Calculated properties

hafnium tin oxide HfSnO₄ (space group P2₁/m), (010)-plane biaxial strain: +1% by vdW-DF-cx => calculated smallest valence-to-conduction band gap at the same k-point 2.565 eV
palladium nickel silicide PdNi₃Si₆ (space group R3̄m) by PBE => total magnetic moment per atom 0.00 Bohr magnetons per atom
lead tin titanium sulfide Pb₂SnTiS₆ (space group Pmm2) by PBEsol (remark: doubtful: it includes the strain energy of another functional's geometry) => formation energy -0.59 eV/atom
Cs₂Ge₂Cl₃Br₃ (space group Cm) by LDA (remark: without LO-TO splitting) => ω_max(Γ) 221 cm-1
Sn2W2Se5Te3 (space group P3m1) by rev-vdW-DF2 => volume per atom 25.1 Å³ per atom
vanadium cobalt boride VCoB₂ (space group I4̄m2) by SevenNet-l3i5 (machine-learned potential) (remark: without LO-TO splitting) => ω_max(Γ) 753 cm-1
rubidium lutetium fluoride RbLuF₄ (space group R3̄m) by PBE0@PBE => calculated smallest valence-to-conduction band gap at the same k-point 10.51 eV
3R-tungsten disulphide (space group R3m), -1.6% strain applied along the [112̄0] axis by PBE+D3(BJ) (remark: without LO-TO splitting) => ω_max(Γ) 434 cm-1 [experiment: WS2 (P63/mmc): highest zone-centre phonon 438 cm⁻¹ (at 300 K, by infrared reflectance, on a pressed pellet)]
WMo2N3 (space group P-3m1), +1% biaxial strain in the (0001) plane by PET-OMAD-S (machine-learned potential) => strain energy per atom 3.605 meV atom⁻¹, average in-plane stress (tensile positive) 5.806 GPa
Mg-In compound MgIn₃ (space group Pm3̄m) by PBE => lowest zone-center optical phonon frequency (negative if imaginary) 59.11 cm-1
Fe-Ni compound Fe₁₁Ni (space group P6̄m2) by PBEsol => total magnetic moment per atom 0.13 Bohr magnetons per atom
cesium cadmium lead hydride Cs₂CdPbH₆ (space group Fm3̄m) by PBEsol => volume per atom 17.0 Å³ per atom
strontium hafnium ruthenium oxide Sr₂HfRuO₆ (space group I4/m) by MACE-MPA-0 (machine-learned potential) (remark: without LO-TO splitting) => ω_max(Γ) 730 cm-1
Na4SSe (space group P4/mmm), +1% biaxial strain in the (001) plane by r2SCAN+D3(BJ) (remark: doubtful) => hole conductivity effective mass (directional harmonic mean) 0.970 m0
Fe-Pt-Pd-Ni compound Fe₃Pt₃Pd₂Ni₄ (space group Pmm2), applied [010]–[100] shear of +2.25% by PET-OMat-S (machine-learned potential) => strain energy per atom 2.340 meV atom⁻¹, τ 2.536 GPa
GaP (space group R-3m), -0.8% biaxial strain in the (10-10) plane by PBE (remark: doubtful) => conduction-band effective mass 0.28 m0 [experiment: GaP (F-43m): electron mass 0.25 m_e (n-type, cyclotron mass, B along [100], pulsed-field cyclotron resonance)]
barium indium niobium oxide Ba₄InNbO₈ (space group C2/m) by PBE (remark: doubtful) => hole conductivity effective mass (directional harmonic mean) 1.863 m0
SnPbSbCl (space group Amm2) by PET-MAD-S 1.6 (machine-learned potential) (remark: doubtful: it includes the strain energy of another functional's geometry) => formation energy -0.27 eV/atom
chromium mononitride (space group I4/mmm), -1.6% strain applied along the [110] axis by revPBE (remark: doubtful: it includes the strain energy of another functional's geometry) => strain energy per atom 7.583 meV atom⁻¹
In₂B₂N₃As (space group P6̄m2) by rev-vdW-DF2 => D(E) averaged from about 0.2 eV below to about 0.2 eV above EF 0.281 states/eV per atom
TiBaO₂S (space group Pmm2) by PBE => lowest zone-center optical phonon frequency (negative if imaginary) -64.83 cm-1, mean high-frequency relative permittivity 6.412, polarization-averaged long-wavelength refractive index 2.532
Ni-Au-Cu-Sn compound Ni₄AuCuSn₂ (space group Amm2), under uniaxial strain of +1% in the [100] direction, other dimensions fixed by PBE => D(E) averaged from about 0.2 eV below to about 0.2 eV above EF 0.588 states/eV per atom
magnesium cadmium iron oxide Mg₂CdFeO₄ (space group P4/mmm), external pressure of 2.5 GPa by PBEsol => volume per atom 11.4 Å³ per atom
indium gallium oxide InGaO₃ (space group Cm), -1.2% strain applied along the [010] axis by PBE (remark: doubtful: the result may have an error that comes from the set-up or the analysis) => maximum first-shell bond length around oxygen 2.212 Å